Computed values

tetragonal Pb2ZrTiO6 (PZT 50/50) in P4mm, #99 was studied in HSE06, where its calculated widest gap near the Fermi level equals 3.498 eV and its calculated gap between filled and empty levels equals 3.498 eV.

A neutral P-site vacancy (V_P) (4-fold site) in monoclinic CuP2 (copper diphosphide) in P21/c, #14 (simulation box of 24 atoms) was studied in mBJ, where its calculated widest gap near the Fermi level equals 0.655 eV and its calculated gap between filled and empty levels equals 0.000 eV. As measured, undoped CuP2 (P21/c) has a band gap of 1.55 eV (optical absorption edge at room temperature).

The neutral O interstitial (O_i) in tungstenite (tungsten disulfide) in P63/mmc, #194 (simulation box of 24 atoms) was studied in r2SCAN, where its calculated widest gap near the Fermi level equals 0.971 eV and its calculated gap between filled and empty levels equals 0.971 eV. Experimentally, WS2 (P63/mmc) has a band gap of 1.3 eV (single crystal, p-type).

Within HSE06+D3(BJ), a neutral Sn-site vacancy (V_Sn) in a sheet of SnO (tin monoxide) (simulation box of 36 atoms) is found to have a calculated widest gap near the Fermi level of 3.635 eV and a calculated gap between filled and empty levels of 0.000 eV.

Within r2SCAN+D3(BJ), a neutral Ge interstitial (Ge_i) in chalcopyrite zinc germanium arsenide (simulation box of 32 atoms) is found to have a calculated widest gap near the Fermi level of 0.442 eV and a calculated gap between filled and empty levels of 0.442 eV. Measurements on undoped ZnGeAs2 (I-42d) find a band gap of 1.15 eV.

Within LDA, Si substituting for Al in ZnAl2O4 spinel in Fd-3m (12.5% Si) is found to have a calculated widest gap near the Fermi level of 3.827 eV and a calculated gap between filled and empty levels of 0.000 eV.

Within mBJ, a neutral B vacancy in AlBN2 in Pm (32-atom cell) is found to have a calculated widest gap near the Fermi level of 2.179 eV and a calculated gap between filled and empty levels of 0.197 eV.

Within PBE0@PBE, Al3InO6 in R3 is found to have a calculated widest gap near the Fermi level of 6.239 eV and a calculated gap between filled and empty levels of 6.239 eV.

A Bi substitutional on Sr (Bi_Sr) in tetragonal N2 Sr2 Zn1 in I4/mmm, #139 (site fraction 1/10) was studied in mBJ (remark: doubtful), where its calculated widest gap near the Fermi level equals 0.702 eV.

A neutral Co-site vacancy (V_Co) in orthorhombic Co1 F4 Mn1 in Cmm2, #35 (simulation box of 24 atoms) was studied in PBE (remark: doubtful: the moment doesn't fit the electron count, so bands are partly filled on this k-mesh), where its calculated widest gap near the Fermi level equals 0.514 eV and its calculated gap between filled and empty levels equals 0.000 eV.

Within r2SCAN+D3(BJ), gamma-indium monoselenide in R3m, #160 is found to have a calculated widest gap near the Fermi level of 0.822 eV and a calculated gap between filled and empty levels of 0.822 eV. Experimentally, InSe (R3m) has a band gap of 1.35 eV (at an unstated temperature, from exciton peaks in transmission).

Within B3LYP, rhombohedral Ga1 In1 P1 Sb1 in R3m, #160 (with -0.75% equibiaxial strain parallel to (0001) in the ordered crystal's frame) is found to have a calculated widest gap near the Fermi level of 1.043 eV and a calculated gap between filled and empty levels of 1.043 eV.

A neutral Cd antisite on the Zn site (Cd_Zn) in monoclinic Cd2 Mg1 S4 Zn1 in Pm, #6 (simulation box of 32 atoms) was studied in HSE06@PBE, where its calculated widest gap near the Fermi level equals 2.673 eV and its calculated gap between filled and empty levels equals 2.673 eV.

Within HSE06@PBE, cubic B4 N3 P1 in P-43m, #215 is found to have a calculated widest gap near the Fermi level of 2.860 eV and a calculated gap between filled and empty levels of 2.860 eV.

Within PBE, a Sb substitutional on Pb (Sb_Pb) (site 1 of 6) in monoclinic Pb2 Se1 Te1 in Pm, #6 (site fraction 1/12) is found to have a calculated widest gap near the Fermi level of 0.517 eV and a calculated gap between filled and empty levels of 0.000 eV. In experiments on undoped PbSe0.5Te0.5 (alloy, Fm-3m), the band gap is 0.3 eV (300 K, optical gap).

Within PBE, a neutral In antisite on the Al site (In_Al) in tetragonal Al1 In1 Sb2 in P-4m2, #115 (simulation box of 32 atoms) is found to have a calculated widest gap near the Fermi level of 0.668 eV and a calculated gap between filled and empty levels of 0.668 eV.

A neutral Al antisite on the Ga site (Al_Ga) in monoclinic Al2 As3 Ga1 in Cc, #9 (simulation box of 36 atoms) was studied in HSE06@PBE, where its calculated widest gap near the Fermi level equals 2.083 eV and its calculated gap between filled and empty levels equals 2.083 eV.

Within r2SCANh, hexagonal Bi1 Na6 P1 in P-6m2, #187 is found to have a calculated widest gap near the Fermi level of 0.690 eV and a calculated gap between filled and empty levels of 0.690 eV.

Li2TaNbO6 in R3 was studied in HSE06@PBE, where its calculated widest gap near the Fermi level equals 5.470 eV and its calculated gap between filled and empty levels equals 5.470 eV.

A neutral Ga-site vacancy (V_Ga) (site 2 of 2) in trigonal Ga1 In1 N2 in P3m1, #156 (simulation box of 32 atoms) was studied in HSE06 (remark: doubtful), where its calculated widest gap near the Fermi level equals 0.921 eV. Experimentally, In0.5Ga0.5N (alloy, wurtzite, P63mc) has a band gap of 1.75 eV (film, 295 K, optical absorption).

Within HSE06, a sheet of BiSbSeTe2 is found to have a calculated widest gap near the Fermi level of 1.212 eV and a calculated gap between filled and empty levels of 1.212 eV.

An Al substitutional on Mg (Al_Mg) (next to 6 Se) in trigonal Mg3 S1 Se2 in P-3m1, #164 (dopant: Al, 16.7%) was studied in PBEsol (remark: doubtful), where its calculated widest gap near the Fermi level equals 0.611 eV.

A Sb substitutional on Pb (Sb_Pb) in tetragonal N4 Pb1 Si2 in I-42d, #122 (site fraction 1/4) was studied in HSE06 (remark: doubtful: the moment doesn't fit the electron count, so bands are partly filled on this k-mesh), where its calculated widest gap near the Fermi level equals 1.043 eV, its calculated gap between filled and empty levels equals 0.000 eV, its net spin moment of the cell equals 0.748 μB and its largest spin moment on one atom equals 0.114 μB.

A neutral Te antisite on the S site (Te_S) in tetragonal Pb5 S4 Te1 in I4/m, #87 (simulation box of 30 atoms) was studied in HSE06@PBE, where its calculated widest gap near the Fermi level equals 0.547 eV and its calculated gap between filled and empty levels equals 0.547 eV.